DFT results

compound	symmetry	case	theory	remark	ω_max(Γ) [cm⁻¹]	lab value
Y2MnS4	Fd-3m, no. 227	-	DFT (PBEsol)	without LO-TO splitting	325	-
Ag3SO4F	P-43m, no. 215	-	SevenNet-0 (machine-learned potential)	without LO-TO splitting	965	-
Ti2ZnO	Cmcm	-	SevenNet-l3i5 (machine-learned potential)	without LO-TO splitting	350	-
CdSn4Se5	R-3m, no. 166	-	PET-OMat-S (machine-learned potential)	without LO-TO splitting	155	-
Na3Cl2Br	P-3m1, no. 164	-	DFT (PBEsol)	without LO-TO splitting	227	-
Ga5AlAs2Sb4	C2, no. 5	-	PET-MAD-S 1.6 (machine-learned potential)	without LO-TO splitting	335	-
Pd2Pb3	P6_3/mmc, no. 194	-	r2SCAN meta-GGA	without LO-TO splitting	154	-
SrPdTe	I4_1md, no. 109	-	PET-OMat-S (machine-learned potential)	without LO-TO splitting	163	-
In2CN2O2	P6_3/mmc, no. 194	-	BEEF-vdW	without LO-TO splitting	2187	-
RaMoF6	R-3m, no. 166	-	DFT (PBEsol)	without LO-TO splitting	602	-
Ca3ZrTi2O9	P-3m1, no. 164	-	DFT (PBEsol)	without LO-TO splitting	901	-
CaPdCu	Imma, no. 74	-	SevenNet-0 (machine-learned potential)	without LO-TO splitting	237	-
ZrAgZn2	Fm-3m, no. 225	-	DFT (PBEsol)	without LO-TO splitting	215	-
Y4SiGeTe2	Cmmm	-	PET-OMat-S (machine-learned potential)	without LO-TO splitting	231	-
ZrMoSi4C6	Pmm2	-	MACE-MPA-0 (machine-learned potential)	without LO-TO splitting	788	-
SbGaS2Se	Cm	-	PET-OMat-S (machine-learned potential)	without LO-TO splitting	325	-
In3B2Sb5	C2/m	-	PET-MAD-S 1.6 (machine-learned potential)	without LO-TO splitting	446	-
Pt2Tl3	P-3m1, no. 164	-	PET-OMat-S (machine-learned potential)	without LO-TO splitting	128	-
CBrN	P4/nmm, no. 129	at 0.5 GPa	DFT-LDA	without LO-TO splitting	2207	CBrN (Pmmn) at ambient pressure: highest zone-centre phonon = 2190 cm⁻¹ (polycrystal, 78 K, Raman)
Nb5TiC3N3	P3m1, no. 156	-	PET-OMat-S (machine-learned potential)	without LO-TO splitting	656	-
SnS2	-	freestanding sheet, +2.4% biaxial strain in its plane	DFT (PBEsol)	without LO-TO splitting	339	-
Cu4CdAl	C2/m	-	r2SCAN meta-GGA	without LO-TO splitting	299	-
VCr5	Cmmm, no. 65	-	DFT (PBEsol)	without LO-TO splitting	352	-
BaLaPt4	F-43m	-	DFT (PBEsol)	without LO-TO splitting	196	-
VW2	P2_1/m, no. 11	-	PET-OMat-S (machine-learned potential)	without LO-TO splitting	274	-
antiperovskite Ba3SnO	Pm-3m	+3% uniaxial strain along [001]	DFT-LDA	without LO-TO splitting	200	-
SnC	R3m	-	DFT (PBEsol)	without LO-TO splitting	651	-
UNi4Al	F-43m, no. 216	+2% biaxial strain in the (001) plane	MACE-MPA-0 (machine-learned potential)	without LO-TO splitting	327	-
LuFeNSe	P4/mmm, no. 123	-	DFT (PBEsol)	not the ground state; without LO-TO splitting	270	-
La2ZnPtO6	P21/c	-	DFT (PBEsol)	without LO-TO splitting	627	-
Pd3V2S8	P-3m1, no. 164	-	PET-OMat-S+D3(BJ) (machine-learned potential)	without LO-TO splitting	542	-
Ga4AsBi3	P-43m, no. 215	-	DFT-LDA	without LO-TO splitting	220	-